C9H9NO4 (P-1): theory against experiment

Volume
- calculated, r²SCAN+rVV10: 8.75 Å³/atom
- expt.: 9.83 Å³/atom (294 K, diffraction)
- expt.: 9.14 Å³/atom (100 K, diffraction)